DFT results

Compound & Space group & System & Theory & Remark & Result & experimental value \\
\hline
VMoTiO$_6$ & P$\bar{3}$1c, trigonal & on the lattice of TiMoTaO6 & DFT-PBEsol & - & net spin moment 0.33 Bohr magnetons per atom & - \\
fluorite-type LaH2 & Fm-3m & - & MACE-MPA-0 (machine-learned potential) & - & cell volume per atom 14.8 Å^3/atom & volume 15.09 Å³/atom (diffraction) \\
Cs2HfBr5I & I4mm & -1% biaxial strain in the (110) plane & DFT-r2SCAN & doubtful & average electron effective mass 1.51 mₑ & - \\
Ga$_3$Rh$_3$Fe$_3$Ti$_2$Hf & Imm2, orthorhombic & - & PET-OMat-S (machine-learned potential) & - & bulk modulus B$_0$ 189 GPa & - \\
CoCsS$_2$ & Immm, orthorhombic & -0.75% biaxial strain in the (100) plane & SOGGA & - & net spin moment 0.21 Bohr magnetons per atom & - \\
Sn$_2$Ir & Fm$\bar{3}$m, cubic & +0.75% biaxial strain in the (110) plane & MS1 & - & D(E) averaged from about 0.2 eV below to about 0.2 eV above E$_F$ 0.414 states/eV per atom; average electron speed at the Fermi level 7.775 10⁵ m/s; energy relative to the unstrained structure 1.021 meV atom⁻¹; average in-plane stress (tensile positive) 1.303 GPa & - \\
BiYO$_2$Te & P2$_1$/m, monoclinic & - & DFT-PBEsol & - & density ρ 7.307 g/cm3; average distance from each atom to its closest neighbor 2.419 angstrom; length of lattice vector a 6.935 angstrom; lattice parameter b 4.042 angstrom; lattice parameter c 7.787 angstrom; conventional unit-cell parameter β 107.7 ° & - \\
Ga$_2$BiAg$_3$Se$_6$ & I$\bar{4}$, tetragonal & on the lattice of Ag3InGa2Se6 & DFT-HSE06 & - & average distance from each atom to its closest neighbor 2.489 angstrom; average of the 4 shortest interatomic distances from the Bi site 2.790 angstrom & - \\
W$_{2}$TiMoSe$_{8}$ & Pmm2, orthorhombic & - & r2SCAN+rVV10 & - & average distance from each atom to its closest neighbor 2.533 angstrom; length of lattice vector a 3.335 angstrom; lattice parameter b 12.98 angstrom; lattice parameter c 5.825 angstrom; average of the 3 shortest interatomic distances from the Se site 2.541 angstrom & - \\
InRh$_2$Fe & Fm$\bar{3}$m, cubic & - & SOGGA & - & D(E) averaged from about 0.4 eV below to about 0.4 eV above E$_F$ 1.009 states/eV per atom; DOS spin polarization near E$_F$ -75.36 %; largest local spin magnetic moment μ$_{spin}$ 3.225 Bohr magnetons; magnetocrystalline anisotropy K per atom (K > 0 for an easy axis) 0.000 meV atom⁻¹; volumetric magnetocrystalline anisotropy K$_{mc}$ (positive for easy axis, negative for easy plane) 0.000 MJ/m³; M$_{orb}$ for the most magnetic atomic species 0.093 Bohr magnetons & - \\
cubic K$_2$TeBr$_6$ & - & -2% uniaxial strain along [001] & DFT-PBEsol & - & hole effective mass (harmonic mean over directions) 1.234 mₑ; energy relative to the unstrained structure 0.520 meV atom⁻¹; σ (uniaxial, tension positive) -0.239 GPa & - \\
YCaPTe & R3m, rhombohedral & - & SevenNet-0 (machine-learned potential) & - & formation energy per atom -1.55 eV/atom & - \\
VTe$_2$ & R3m, rhombohedral & at 1.5 GPa & DFT (LDA) & - & average electron speed at the Fermi level 2.110 10⁵ m/s & - \\
Eu$_2$PBr & R$\bar{3}$m, rhombohedral & +2% uniaxial strain along [11-20], other dimensions held & DFT-r2SCAN & - & average electron speed at the Fermi level 0.461 10⁵ m/s; DOS spin polarization near E$_F$ 97.47 %; largest local spin magnetic moment μ$_{spin}$ 6.527 Bohr magnetons & - \\
ScSrS$_2$ & Imma, orthorhombic & P-1 order & DFT-HSE06 & - & D(E) averaged from about 0.4 eV below to about 0.4 eV above E$_F$ 0.331 states/eV per atom & - \\
ZnCdBeSe$_3$ & Imm2, orthorhombic & -2.4% uniaxial strain along [010] & DFT-HSE06 & - & calculated lowest direct band-gap energy E$_{dir}$ 2.323 eV; energy relative to the unstrained structure 3.549 meV atom⁻¹; σ (uniaxial, tension positive) -1.991 GPa & - \\
TeO2 & P42/mbc & - & rev-vdW-DF2 & - & median energy of optical transitions 5.804 eV & - \\
Ge$_4$SSe$_2$Te & P4/mmm, tetragonal & - & PET-MAD-S 1.6 (machine-learned potential) & - & formation energy per atom -0.08 eV/atom & - \\
Mo2Ir3Co3 & Pm & +1.5% uniaxial strain along [100] & DFT-r2SCAN & - & maximum first-shell Ir–neighbour separation r$_{max}$ 2.816 angstrom; average transverse strain -0.394 % & - \\
Au$_2$Mg$_2$SrSi$_2$ & R$\bar{3}$m, rhombohedral & - & DFT-PBEsol & - & cell volume per atom 20.2 Å^3/atom & - \\
Cu$_2$IrCoHf$_2$Sc$_2$ & P$\bar{4}$m2, tetragonal & +1.5% biaxial strain in the (100) plane & DFT-r2SCAN & - & lattice parameter c 6.510 angstrom; density ρ 10.28 g/cm3; average distance from each atom to its closest neighbor 2.749 angstrom; shortest Hf–neighbor distance in the first coordination shell 2.734 angstrom; maximum first-shell Hf–neighbour separation r$_{max}$ 3.336 angstrom; ε$_{zz}$ (z normal to the (100) plane) -1.415 % & - \\
VBaAsO$_6$ & P$\bar{3}$1m, trigonal & - & PET-MAD-S 1.6+D3(BJ) (machine-learned potential) & - & G$_H$ 44.72 GPa; isotropic Young's modulus in the Voigt–Reuss–Hill (VRH) scheme 118.4 GPa; maximum phonon frequency at Γ (simulation cell) 778.8 cm^-1; energy relative to the P312 ordering -17.32 meV atom⁻¹; ν (Hill average) 0.324; longitudinal sound speed in the polycrystalline material 5.911 km/s & - \\
AgCaSb & Pnma, orthorhombic & - & ωB97X & - & strong-absorption onset (α = 10 μm⁻¹) 5.266 eV; power reflection coefficient at 589 nm 20.50 %; real refractive index (589 nm) 2.655; k (589 nm) 0.000; real refractive index (193 nm) 4.303; k (193 nm) 1.810 & - \\
PbAs & C2/m & -4.5% uniaxial strain along [001] & DFT-HSE06 & - & calculated VBM–CBM gap 0.00 eV & - \\
InAuPd$_2$ & P4/mmm, tetragonal & - & r2SCAN+SOC & - & D(E) averaged from about 0.2 eV below to about 0.2 eV above E$_F$ 0.177 states/eV per atom & - \\
vacancy-ordered double perovskite PtRb$_2$Cl$_6$ & - & +0.5% biaxial strain in the (001) plane & DFT-r2SCAN & - & static k value 5.7 & - \\
Ag2AlGaSe4 & I-4 & +1.6% biaxial strain in the (001) plane & DFT-PBEsol & - & average electron effective mass 0.08 mₑ & - \\
CaNaClBr$_2$ & Cmcm, orthorhombic & - & PBE0 & - & calculated lowest direct band-gap energy E$_{dir}$ 6.255 eV & - \\
MgFePdPt & Pmm2 & - & PET-OMat-S (machine-learned potential) & - & G$_H$ 55.77 GPa; isotropic Young's modulus in the Voigt–Reuss–Hill (VRH) scheme 147.6 GPa; maximum phonon frequency at Γ (simulation cell) 356.3 cm^-1; energy relative to the Pmmm ordering -2.409 meV atom⁻¹; ν (Hill average) 0.323; longitudinal sound speed in the polycrystalline material 4.501 km/s & - \\
C$_2$H$_8$CdI$_2$N$_4$Se$_2$ & P2$_1$/c, monoclinic & on the lattice of C2H8CdI2N4S2 & rVV10 & - & average electron effective mass 0.57 mₑ & - \\
ZnCdLa$_2$P$_2$O$_2$ & P$\bar{4}$m2, tetragonal & - & DFT-PBEsol & - & density ρ 6.222 g/cm3; average distance from each atom to its closest neighbor 2.471 angstrom; length of lattice vector a 4.068 angstrom; lattice parameter c 8.863 angstrom; average of the 4 shortest interatomic distances from the P site 2.578 angstrom & - \\
Mg$_3$BeS$_2$Te$_2$ & R3m, rhombohedral & - & MACE-MPA-0 (machine-learned potential) & - & bulk modulus B$_0$ 48 GPa & - \\